Computed values

cubic V$_{3}$CrFeNa$_{3}$O$_{12}$ [Ia$\bar{3}$] by DFT (r2SCAN) → bulk modulus B$_{0}$ 95 GPa
RbZr5ON5 [P2_1/m] by DFT (r2SCAN) → bulk modulus B$_{0}$ 184 GPa
hexagonal MoO$_{3}$ [P6$_{3}$] by DFT (r2SCAN) → bulk modulus B$_{0}$ 43 GPa
orthorhombic V$_{4}$B$_{3}$N [Cmcm] by DFT (r2SCAN) → bulk modulus B$_{0}$ 277 GPa
tetragonal In$_{2}$Mg [I4$_{1}$/amd], ISPIN = 1 by r²SCAN+rVV10 → bulk modulus B$_{0}$ 48 GPa
monoclinic VTi$_{2}$O$_{6}$ [C2/m] by r²SCAN+rVV10 → bulk modulus B$_{0}$ 185 GPa
monoclinic Bi$_{3}$Sr$_{8}$SbTe$_{2}$ [Pm] by r²SCAN+rVV10 → bulk modulus B$_{0}$ 30 GPa
1T-Ta2CS2 [P-3m1] by DFT (r2SCAN) → bulk modulus B$_{0}$ 56 GPa
orthorhombic W$_{3}$TeS$_{5}$ [Cmc2$_{1}$] by r²SCAN+rVV10 → bulk modulus B$_{0}$ 53 GPa
orthorhombic FeLaO$_{3}$ [Pnma] by DFT (r2SCAN) → bulk modulus B$_{0}$ 175 GPa; vs measured: bulk modulus = 170 GPa (powder, 290 K, high-pressure neutron diffraction to 5.5 GPa)
Os2HfSn [Fm-3m] by r²SCAN+rVV10 → bulk modulus B$_{0}$ 249 GPa
tetragonal SnAl$_{2}$CdAs$_{4}$ [I$\bar{4}$] by r²SCAN+rVV10 → bulk modulus B$_{0}$ 68 GPa
rhombohedral BiSb$_{3}$Te$_{6}$ [R3m] by r²SCAN+D4 → bulk modulus B$_{0}$ 28 GPa; vs measured: BiSb3Te6 (alloy, R-3m): bulk modulus = 39 GPa (ultrasonic pulse-echo)
rhombohedral ZnCrB$_{2}$O$_{6}$ [R$\bar{3}$] by r²SCAN+rVV10 → bulk modulus B$_{0}$ 188 GPa
tetragonal BeCO$_{3}$ [P4$_{1}$22] by DFT (r2SCAN) → bulk modulus B$_{0}$ 80 GPa
tetragonal TiScGe [P4/nmm] by DFT-PBEsol → bulk modulus B$_{0}$ 106 GPa
alpha-PtO2 [P-3m1] by DFT (r2SCAN) → bulk modulus B$_{0}$ 73 GPa; vs measured: PtO2 (Pa-3): bulk modulus = 314 GPa
monoclinic Nb$_{6}$Sr$_{2}$BaF$_{20}$ [C2/c] by DFT (r2SCAN) → bulk modulus B$_{0}$ 36 GPa
Nd3CuO6 [C2/m] by DFT (r2SCAN) → bulk modulus B$_{0}$ 131 GPa
monoclinic Ba$_{4}$KRbO$_{5}$ [P2/m] by r²SCAN+rVV10 → bulk modulus B$_{0}$ 37 GPa
orthorhombic In$_{2}$Bi$_{3}$O$_{2}$F$_{11}$ [Pnma] by r²SCAN+rVV10 → bulk modulus B$_{0}$ 78 GPa
trigonal AlAuCaF$_{10}$ [P3] by r²SCAN+rVV10 → bulk modulus B$_{0}$ 7 GPa
rhombohedral NiIn$_{6}$HfB$_{8}$O$_{24}$ [R$\bar{3}$] by DFT (r2SCAN) → bulk modulus B$_{0}$ 173 GPa
Zn5SnS6 [C2/m] by r²SCAN+rVV10 → bulk modulus B$_{0}$ 60 GPa
FeSiN2 [Pna21] by DFT (r2SCAN) → bulk modulus B$_{0}$ 205 GPa
orthorhombic AuPd$_{2}$As$_{6}$ [Pca2$_{1}$] by DFT (r2SCAN) → bulk modulus B$_{0}$ 115 GPa
monoclinic CdHg$_{2}$Se$_{3}$ [Cc] by r²SCAN+rVV10 → bulk modulus B$_{0}$ 53 GPa
KCu4Au4 [Cmmm] by r²SCAN+rVV10 → bulk modulus B$_{0}$ 74 GPa
ScHf6Zr3N12 [P2/m] by DFT (LDA) → bulk modulus B$_{0}$ 238 GPa
rhombohedral Be$_{7}$Co$_{4}$Ti$_{3}$Si [R$\bar{3}$m] by DFT (r2SCAN) → bulk modulus B$_{0}$ 150 GPa
Zr5CTe3 [Pmm2] by DFT (r2SCAN) → bulk modulus B$_{0}$ 102 GPa
Ge2Te5 [R-3m] by r²SCAN+rVV10 → bulk modulus B$_{0}$ 55 GPa